Calculations on Ga3AlO6 (space group Cm) with LDA yield an average electron effective mass of 0.26 m_0. With PBEsol, we obtain for wurtzite GeSi (space group #186) (biaxial ε∥ = +1%, (0001) plane) an εzz (z normal to the (0001) plane) of -0.278 %. With GFN1-xTB (tight binding), we obtain for Se₈W₃Zr (space group #25) (+1% strain along the [001] axis, no transverse cell relaxation) an electronic density of states near the Fermi level (within about 0.4 eV) of 0.314 states/eV per atom, an E_strained − E_unstrained of 0.755 meV per atom and an axial stress under uniaxial loading (tensile positive) of 1.254 GPa. With GW (G0W0 from PBE), we obtain for aluminum thiophosphate (AlPS₄) (space group #23) a calculated band gap of 4.26 eV. Calculations on AgAsBa (space group #194) (uniaxial strain ∥ [0001]: -0.75%) with PBE yield an atomic volume of 28.4 Å3/atom. Measurements on unstrained AgAsBa (P63/mmc) find a volume of 27.32 Å³/atom (diffraction). Calculations on CNNi₂ (space group #123) with r2SCAN yield an atomic volume of 8.3 Å3/atom. Calculations on a sheet of BiSbTe2Se with HSE06 (remark: doubtful) yield a CBM depth below vacuum of 4.78 eV. Calculations on HgZnSe2 (space group P63mc) with PBEsol yield a modulus of rigidity (Hill average) of 18.95 GPa, a Young's modulus (Voigt–Reuss–Hill average) of 51.08 GPa, a C11 of 77.83 GPa, a C12 of 43.96 GPa, a C13 of 39.13 GPa and a C33 of 105.7 GPa. With PBE, we obtain for EuIn₂Si₂ (space group #99) (remark: doubtful) an electronic density of states near the Fermi level (within about 0.2 eV) of 0.376 states/eV per atom and a near-EF spin polarization of 45.52 %. With PBE, we obtain for MgO₆Zn₅ (space group #156) (in the CdZn₅O₆ lattice) a hole eff. mass (directional harmonic avg.) of 0.544 m_0. Calculations on CuPt-ordered GaAlAs2 (space group R3m) (-4.5% uniaxial strain along [0001], other dimensions held) with HSE06@PBE yield a calculated band gap of 1.30 eV. Calculations on Cd₅S₄Se (space group #160) (biaxial ε∥ = -1.6%, (10-10) plane) with SevenNet-l3i5 (machine-learned potential) yield an atomic volume of 26.5 Å3/atom.